Computed values

Formula; Symmetry; System; Method; V/N [Å^3/atom]; experimental value
WNi6Sn; P4/mmm; -; HISS; 12; -
HfSiO4 (hafnium(IV) silicate); P-42_1m, no. 113; -; DFT (r2SCAN); 10; HfSiO4 (I41/amd): volume 10.73 Å³/atom (diffraction)
KSmSe2; R-3m, no. 166; under 1 GPa pressure; hybrid DFT (HSE06); 30; -
MgAgCuIn; F-43m, no. 216; -; DFT (r2SCAN); 17; -
SC16 GaAs; Pa-3; -; DFT (r2SCAN); 21; GaAs (F-43m): volume 22.59 Å³/atom (diffraction)
KIF2; P6_3/mmc, no. 194; -3% biaxial strain parallel to (10-10); DFT (PBEsol); 25; -
GeSi5; I-4m2, no. 119; -; DFT (PBEsol); 20; -
C2F4; P21/c; at 4 GPa; rVV10; 10; -
alpha-TiPt; -; -; HSE12s+SOC; 15; TiPt (Pm-3m): volume 16.26 Å³/atom (diffraction)
SrS2 (strontium disulfide); I4/mcm, no. 140; -; DFT (PBEsol); 23; -
ordered Cs0.75Rb1.25S; Pm, no. 6; -; DFT (r2SCAN); 38; -
Cs2NaAsF6; Fm-3m; -; SevenNet-l3i5 (machine-learned potential); 18; -
Ga2AlAs3; P-3m1, no. 164; -; GFN1-xTB (tight binding); 19; -
AuCu; I41/amd; -; BLYP; 16; AuCu (P4/mmm): volume 14.39 Å³/atom (diffraction)
Mo6RuCo; Pm-3, no. 200; -; DFT (PBEsol); 15; -
Hf2CSb; R-3m, no. 166; -; DFT (r2SCAN); 18; -
BeAl2Te3Se; P1, no. 1; -; DFT (PBEsol); 27; -
Ti6SeO5; P-62m; -; GFN1-xTB (tight binding); 12; -
BaLaSn2O6; Fm-3m; -; DFT (PBEsol); 14; -
CsK2TlCl4; P2/m; +1.6% biaxial strain in the (001) plane; DFT-LDA; 31; -
Ca2MgCrO6; I4/m, no. 87; -; DFT (PBEsol); 11; -
Ge4RuP4; P1, no. 1; +1.5% biaxial strain parallel to (001); DFT (PBEsol); 18; -
Ti3Ta; Cmcm, no. 63; -; DFT (r2SCAN); 17; -
wurtzite Si0.5Ge0.5; -; under 4 GPa pressure; GFN1-xTB (tight binding); 22; -